First-principles data

Task: estimate the HSE result for the strontium yttrium oxide SrY2O4 (Pnma, #62).
Answer: calculated minimum direct band gap 5.34 eV and crystal density 5.36 g cm⁻³
Experimentally, SrY2O4 (Pnma) has a band gap of 6.1 eV (vacuum-ultraviolet reflectance) and a density of 5.28 g/cm³ (polycrystal, 298 K, 98.8% dense, geometric measurement).

Q: What does r²SCAN give for RbSiF5 (R32, #155)?
A: The calculated band gap E_g is 7.44 eV.

Task: estimate the DD-r²SCANH with spin-orbit coupling result for Y2Se2S (Cmcm).
Answer: calculated band gap E_g 1.54 eV

Q: What does r²SCAN+rVV10 give for Sr(OH)2 (P-3m1, #164)?
A: The crystal density is 3.25 g cm⁻³, the ΔE vs. competing phases is 23 meV per atom and the cohesive energy E_c is 4.45 eV per atom.